Calculated properties

Formula & Symmetry & System & Theory & Remark & Calculated smallest valence-to-conduction band gap at the same k-point [eV] & observed \\
\hline
SrCdZnAs2 & P3m1 & - & DFT (PBEsol) & doubtful: the gap is so narrow that the bands may be crossed or inverted & 0.143 & - \\
monoclinic HfGe2SiO8 & Pm & (001) biaxial strain, ε = +1.6% & DFT (PBEsol) & - & 1.737 & - \\
tetragonal KNaGa2Te4 & I422 & -1% uniaxial strain parallel to [110] & HSE06 hybrid DFT & - & 1.312 & - \\
orthorhombic BaPbHf2O6 & Pmm2 & - & PBE0@PBE & - & 5.700 & - \\
rhombohedral Rb3La2P3 & R-3m & in the Rb3Y2P3 lattice & DFT (PBEsol) & doubtful: the gap is so narrow that the bands may be crossed or inverted & 0.064 & - \\
Ga3AlIn2N6 & P31m & - & DFT (PBEsol) & - & 1.231 & - \\
Ag2TaNbO6 & R3 & +2% biaxial strain in the (0001) plane & HSE06@PBE & - & 3.836 & - \\
monoclinic ZrTi3O8 & Cm & (010) biaxial strain, ε = +3% & TPSS & - & 2.872 & - \\
monoclinic YInN2 & Cm & - & r2SCAN meta-GGA & - & 1.831 & - \\
monoclinic In2GaAl2P5 & Cm & biaxially strained by +2.25% in the (100) plane, cell otherwise fixed & optB88-vdW & - & 1.499 & - \\
monoclinic SiGeO4 & P21 & - & DFT (PBE) & - & 4.558 & - \\
corundum-type indium oxide & - & (11-20) biaxial strain, ε = +2% & HSE06@PBE & - & 2.459 & unstrained In2O3 (cubic, Ia-3): band gap = 2.8 eV \\
Ge3Si3N8 & C2 & - & DFT (PBE) & - & 2.743 & - \\
orthorhombic CsGeClI2 & Pmmm & - & HSE06@PBE & - & 2.733 & - \\
tetragonal Hf2Zr3O10 & I4/mmm & (001) biaxial strain, ε = -1% & DFT (PBE) & - & 3.523 & - \\
tetragonal Ba2HfTiO6 & P4/mmm & at p = 8 GPa & vdW-DF & - & 2.450 & - \\
trigonal PbSi5C6 & P3m1 & - & r2SCAN meta-GGA & - & 1.201 & - \\
GaAl2BAs4 & Cm & - & PBE+D3 & - & 0.684 & - \\
orthorhombic Na3CuO2 & Ibam & (001) biaxial strain, ε = -1.6% & DFT (PBEsol) & - & 1.503 & - \\
α-cristobalite silica & - & -2% uniaxial strain parallel to [110] & HSE06@PBE & - & 7.367 & unstrained SiO2 (P42/mnm): optical gap = 8.75 eV (single crystal, 290 K, optical absorption threshold) \\
trigonal CsLiSO & P3m1 & - & LAK & - & 1.248 & - \\
Al3GaO6 & R3 & +2% biaxial strain in the (0001) plane, other dimensions held & HSE06@PBE & - & 6.086 & Al3GaO6 (alloy, R-3c): band gap = 7.88 eV (film, XPS energy-loss onset) \\
tetragonal AgAlSi2N4 & I-4 & - & HSE06@PBE & - & 3.905 & - \\
Hf2ZrGeO8 & C222 & - & PBE0 & - & 6.250 & - \\